Calculated properties

SrNbVO6 (P3) by r2SCAN meta-GGA -> computed Eg 3.23 eV
C8H18N2O9 (#13) by HSE06 hybrid DFT -> computed Eg 6.72 eV
LaBiO3 (Pnma) by HSE06 hybrid DFT -> computed Eg 3.86 eV
Ra2GdUO6 (#225) by HSE06 hybrid DFT -> computed Eg 4.07 eV
Rb3NbF8 (#186) by r2SCAN meta-GGA -> computed Eg 3.57 eV
Na3LaPu2Te6 (C2/m) by HSE06 hybrid DFT -> computed Eg 1.44 eV
C4H4Mn3O10P2 (#2) by HSE06 hybrid DFT -> computed Eg 4.78 eV
SrTaO2N (Pc) by HSE06 hybrid DFT -> computed Eg 2.66 eV [measured: SrTaO2N (I4/mcm): band gap = 2.1 eV]
ZrOsP (#189) by r2SCAN meta-GGA -> computed Eg 0.00 eV [measured: band gap = 0 eV (a metal, no gap)]
C13H8AgF3N4O3S2 (P-1) by r²SCAN+rVV10 -> computed Eg 1.74 eV
Y6PtSe3S2 (#12) by HSE06 hybrid DFT -> computed Eg 0.00 eV
AlH2Cl3 (#63) by r²SCAN+rVV10 -> computed Eg 4.89 eV
Sr2CaAg9 (R-3m) by r2SCAN meta-GGA -> computed Eg 0.00 eV
Y2RuZn2 (#12) by r2SCAN meta-GGA -> computed Eg 0.00 eV
NiV11O18 (#1) by HSE06 hybrid DFT -> computed Eg 0.42 eV
Ga2(TeO3)3·3H2O (#161) by HSE06 hybrid DFT -> computed Eg 5.30 eV